DFT results

With GGA-PBEsol, we obtain for LaO₄V (I4₁/a) (at 1.5 GPa) a mean atomic volume of 13.0 Å³/atom. In the lab, LaO4V (P21/c) at ambient pressure shows a volume of 13.91 Å³/atom (diffraction). With HSE, we obtain for Al₂SSeTe (Cm) (at the lattice parameters of Ga₂SSeTe) a theoretical smallest direct gap of 2.134 eV.